Formula & Space group & System & Method & Result & measured \\
\hline
3R-InSe & - & shear strain of +1.5% between the [1$\bar{1}$00] and [0001] directions & DD-RSH-CAM & calculated E$_g$ (direct) 1.478 eV & unstrained InSe (rhombohedral, R3m): smallest direct gap 1.35 eV \\
SrPb5Te6 & C2/m & at 1.5 GPa & LDA & calculated E$_g$ (direct) 0.970 eV & - \\
RbLiH2Cl4 & I422 & - & HSE06 & calculated E$_g$ (direct) 6.027 eV & - \\
LaYCN$_2$O$_2$ & P3m1 & pressure: 20 GPa & GW (G0W0@PBE) & calculated E$_g$ (direct) 5.264 eV & - \\
K2SrCd2S4 & C2/m & on the lattice of K2SrZn2S4 & SCAN0 & calculated E$_g$ (direct) 3.756 eV & - \\
NaAlSe2 & I-42d & - & LDA & calculated E$_g$ (direct) 2.403 eV & - \\
Mg$_2$Si$_2$PSbAs$_2$ & C2 & - & DD-RSH-CAM & calculated E$_g$ (direct) 1.611 eV & - \\
KSnFI$_2$ & P2$_1$/m & +3% biaxial strain parallel to (001), zero out-of-plane strain & HSE06+D3(BJ) & calculated E$_g$ (direct) 3.178 eV; total energy per atom referenced to zero strain 6.741 meV/atom; mean biaxial stress (tension positive) 1.085 GPa & - \\
Li2MgSnSe4 & I-4 & - & PBEsol & calculated E$_g$ (direct) 1.764 eV & Li2MgSnSe4 (orthorhombic diamond-like, Pmn21): band gap 2.62 eV (powder, 300 K, UV-vis-NIR diffuse reflectance) \\
YSc2InN4 & Pmmm & - & HSE06 & calculated E$_g$ (direct) 1.811 eV & - \\
Mg$_3$Sn$_2$Te$_5$ & C2/m & - & HSE06 & calculated E$_g$ (direct) 1.108 eV & - \\
Ca2PI & P-3m1 & - & PBEsol & calculated E$_g$ (direct) 1.327 eV & - \\
SnSi$_3$ & R3m & biaxial ε$_∥$ = -0.8%, (0001) plane & GW (G0W0@HSE06) & calculated E$_g$ (direct) 1.258 eV & - \\
Cd$_7$ZnS$_8$ & P3m1 & - & r²SCAN & calculated E$_g$ (direct) 1.665 eV & - \\
3R-MoS$_2$ & - & under uniaxial strain of +1% in the [0001] direction & DSH & calculated E$_g$ (direct) 2.183 eV & - \\
K2CdGeSe4 & I-42m & - & optB88-vdW & calculated E$_g$ (direct) 1.568 eV & - \\
BeTe & F-43m & +1% uniaxial strain along [001], other dimensions held & HSE06 & calculated E$_g$ (direct) 4.481 eV & unstrained BeTe (F-43m): smallest direct gap 4.1 eV (298 K) \\
MgMoN2 & P63/mmc & -1% uniaxial strain along [0001] & HSE06 & calculated E$_g$ (direct) 2.350 eV & - \\
LaBiO$_3$ & R$\bar{3}$ & pressure: 2 GPa & HSE06 & calculated E$_g$ (direct) 3.960 eV & - \\
Cd4Zn2SeS3Te2 & C2 & - & AM05 & calculated E$_g$ (direct) 0.564 eV & - \\
WSTe & R3m & - & BEEF-vdW & calculated E$_g$ (direct) 1.520 eV & - \\
Pt$_2$Cl$_5$F$_3$ & Cm & - & PBE0 & calculated E$_g$ (direct) 2.719 eV & - \\
GeO$_2$ & Pnma & - & HSE06 & calculated E$_g$ (direct) 4.617 eV & GeO2 (rutile, P42/mnm): band gap 4.6 eV \\
rhombohedral BaTiO$_3$ & - & +1.6% biaxial strain parallel to (11$\bar{2}$0), zero out-of-plane strain & BEEF-vdW & calculated E$_g$ (direct) 3.307 eV & unstrained BaTiO3 (tetragonal, P4mm): smallest direct gap 3.05 eV (single crystal, 298 K, from k^2 extrapolation, optical absorption edge) \\